Calculated properties

Crystal	Space group	Theory	Result	measured
Co2CuAl	I4/mmm	r2SCAN	volumetric mass density 7.36 g cm⁻³; cohesive energy per atom 4.35 eV atom⁻¹; DOS at EF 0.458 per eV per atom	-
CaAu(BF4)F6	R-3	r2SCAN+rVV10	mean atomic volume 13 Å³ per atom	-
Ga3MoTe5	No. 149	HSE06	calculated energy band gap 1.2 eV	-
LaYCu2O2Se2	No. 51	HSE06	calculated energy band gap 2.4 eV	-
Al4SnO8	No. 12	HSE06	calculated energy band gap 4.4 eV	-
HfNb31Ge15B	Cm	r2SCAN	elastic shear modulus 101 GPa; elastic modulus 256 GPa	-
K5Tl(CN2)3	P1	r2SCAN	mean atomic volume 18 Å³ per atom	-
Li9MoN5	No. 82	evGW0 from r2SCAN	smallest direct gap from eigenvalue self-consistent GW0 4.26 eV	-
MgPdHg2	No. 225	r2SCAN	total magnetic moment per atom 0.0 μB per atom	-
Hf2GeO6	No. 15	r2SCAN	mean atomic volume 11 Å³ per atom	-
Ir2Be2Zn	No. 127	r2SCAN	elastic shear modulus 83 GPa; elastic modulus 222 GPa	-
TaO(PO4)	No. 62	r2SCAN	enthalpy of formation -2.8 eV atom⁻¹	-
alpha-SnO	-	HSE06	calculated minimum direct band gap 2.58 eV; calculated band gap in the presence of spin-orbit coupling 0.27 eV	smallest direct gap 2.5 eV, band gap 0.7 eV
Sr3SbBr3	P21/m	r2SCAN	mean atomic volume 38 Å³ per atom	-
PoO2	No. 61	HSE06	calculated minimum direct band gap 3.61 eV	-
ZnSiN2	Pca21	r2SCAN	volumetric mass density 4.92 g cm⁻³; energy relative to competing phases -202 meV atom⁻¹; cohesive energy per atom 4.89 eV atom⁻¹	-
Sr3Ru8Sb8	P4/mmm	r2SCAN	enthalpy of formation -0.4 eV atom⁻¹	-
Cs2NaCeF6 elpasolite	-	r2SCAN+U	mean atomic volume 20 Å³ per atom	-
WB	Pnma	r2SCAN	energy relative to competing phases 34 meV atom⁻¹; DOS at EF 0.41 per eV per atom	-
YNi3Rh3As4	P-6m2	r2SCAN	compression modulus 178 GPa	-
CaPdGe3	Pm-3n	r2SCAN	calculated energy band gap 0.0 eV	-
calcite-type InBO3	No. 167	DD-r2SCANH with spin-orbit coupling	lowest direct band-to-band transition energy minus band gap in DD-r2SCANH 0.52 eV	-
Ti3Pd2AuBN2	No. 164	r2SCAN	mean atomic volume 12 Å³ per atom	-
La16Ga8AsN23	P2	r2SCAN+rVV10	compression modulus 123 GPa	-